DFT results

Calculations on BeSc₂P₂Te (space group P-6m2) (in the unit cell of BeSc₂P₂Se) with DFT-PBE yield a lowest zone-center optical phonon frequency (negative if imaginary) of 70.40 cm⁻¹. Calculations on a 2D form of GeSSe with DFT-PBE (remark: doubtful: the gap is so narrow that the bands may be crossed or inverted) yield a computed smallest direct gap of 0.325 eV. With DFT-PBEsol, we obtain for Al₃Ta₃N₈ (space group Pm) ((001)-plane biaxial strain: +0.75%) an orientationally averaged effective hole mass (harmonic average) of 1.284 m_e, a strain energy of 0.924 meV per atom and an average in-plane stress (σ_xx + σ_yy)/2 (tensile > 0) of 1.550 GPa. With PET-OMAD-S (machine-learned potential), we obtain for In₃GaSbP₃ (space group R3m) ((0001)-plane biaxial strain: -1%) (remark: without LO-TO splitting) a top zone-centre optical mode of 309 cm⁻¹. With SCAN, we obtain for SnGeO₄ (space group P2/c) ((001)-plane biaxial strain: -1%) (remark: doubtful) an orientationally averaged effective hole mass (harmonic average) of 2.071 m_e. When unstrained V2O3 (R-3c) is measured, the ordered moment is 1.2 μB (for V). Calculations on corundum-type V2O3 (space group R-3c) (+3% uniaxial strain along [0001], other dimensions held) with DFT-PBE yield a maximum spin magnetic moment on a single atom of 1.084 Bohr magnetons, a strain energy of 10.05 meV per atom and a stress along the uniaxial loading direction (positive for tension) of 11.32 GPa. In the lab, unstrained MnFe2Al (Fm-3m) shows a saturation moment per atom of 0.395 μB (magnetization). With DFT-PBEsol, we obtain for MnFe₂Al (space group I4/mmm) ((100)-plane biaxial strain: -1%) a net magnetic moment μ of 0.0 Bohr magnetons per atom. With PET-MAD-S 1.6 (machine-learned potential), we obtain for YScV₂Si₄S₄ (space group I4mm) ((001)-plane biaxial strain: +2.4%) a cell volume per atom of 17 Å3/atom. Calculations on CdZnTe2 (space group Cm) (+3% biaxial strain in the (001) plane) with bond-order (force field) yield a strain energy of 11.49 meV per atom and an average in-plane stress (σ_xx + σ_yy)/2 (tensile > 0) of 1.992 GPa. When unstrained GeSe (orthorhombic layered, Pnma) is measured, the smallest direct gap is 1.21 eV (300 K, photoreflectance). With GW (G₀W₀@PBE), we obtain for alpha-germanium(II) selenide ((100) biaxial strain, ε_∥ = -2.4%, ε_⊥ = 0) a computed smallest direct gap of 0.744 eV. When InS (Pnnm) is measured, the formation enthalpy is -138.1 kJ/mol (298.15 K). With PET-MAD-S 1.6 (machine-learned potential), we obtain for InS (indium(II) sulfide) (space group Pm-3m) an E_form of -0.2 eV atom⁻¹. Calculations on AlInGa₂O₆ (space group P-3m1) ((10-10)-plane biaxial strain: +0.75%) with DFT-PBE yield an electron band mass of 0.23 m_e. With DFT-PBE, we obtain for SiGe₅P₈ (space group Pm) a calculated density of 3.256 g/cm^3, an avg. NN distance r_NN of 2.329 Å, a lattice parameter a of 9.881 Å, a lattice constant b of 3.801 Å, a c-axis lattice parameter of 9.947 Å and a β (conventional cell) of 119.3 degrees. Calculations on RhAg₄ (space group I4/m) with SevenNet-0 (machine-learned potential) yield a cell volume per atom of 17 Å3/atom. Calculations on Ca₂ZrTiO₆ (space group P4/mmm) with DFT-r2SCAN yield an orientationally averaged effective hole mass (harmonic average) of 1.461 m_e. Calculations on Ge₃Si₃N₈ (space group P3) ((11-20) biaxial strain, ε_∥ = +3%, ε_⊥ = 0) with DFT-PBEsol (remark: doubtful) yield a strain energy of 28.46 meV per atom. With MACE-MPA-0+D3(BJ) (machine-learned potential), we obtain for a sheet of MoSe2 (+2% biaxial strain in its plane) (remark: without LO-TO splitting) a top zone-centre optical mode of 333 cm⁻¹. Calculations on LaAg₂ (space group P6/mmm) with DFT-r2SCAN (remark: without LO-TO splitting) yield a top zone-centre optical mode of 151 cm⁻¹. With DFT-r2SCAN, we obtain for AlGa₃P₄ (space group P-43m) ((001) biaxial strain, ε_∥ = +2.4%, ε_⊥ = 0) an orientationally averaged effective hole mass (harmonic average) of 0.244 m_e, a strain energy of 14.35 meV per atom and an average in-plane stress (σ_xx + σ_yy)/2 (tensile > 0) of 4.456 GPa. With CHGNet 0.3.0 (machine-learned potential), we obtain for Ca₃Hg₂ (space group P4/mbm) ((110)-plane biaxial strain: -0.75%) a strain energy of 0.400 meV per atom and an average in-plane stress (σ_xx + σ_yy)/2 (tensile > 0) of -0.282 GPa. With DFT-PBEsol, we obtain for Ga₃As₂Sb (space group I-4m2) a calculated density of 5.415 g/cm^3, an avg. NN distance r_NN of 2.498 Å, a lattice parameter a of 4.115 Å, a c-axis lattice parameter of 17.41 Å and an average distance from the Ga site to its 4 nearest neighbors of 2.519 Å. Calculations on TaW₃Mo₂N₆ (space group P3m1) ((0001)-plane biaxial strain: -0.8%) with SCAN yield a DOS near E_F (about ±0.4 eV) of 0.477 states/eV per atom. With DFT-PBE, we obtain for Sr₂TiMnO₆ (space group P4/mmm) ((001)-plane biaxial strain: +0.8%) (remark: not the ground state; doubtful) a DOS near E_F (about ±0.2 eV) of 0.104 states/eV per atom and a degree of spin polarisation around E_F of 54.80 %. With DFT-PBEsol, we obtain for SnSi₇C₈ (space group P3m1) (-3% [0001] uniaxial strain, lateral dimensions fixed) an avg. NN distance r_NN of 1.863 Å, a minimum distance from Si to its nearest neighbors of 1.817 Å and a maximum first-shell bond length around silicon of 1.903 Å.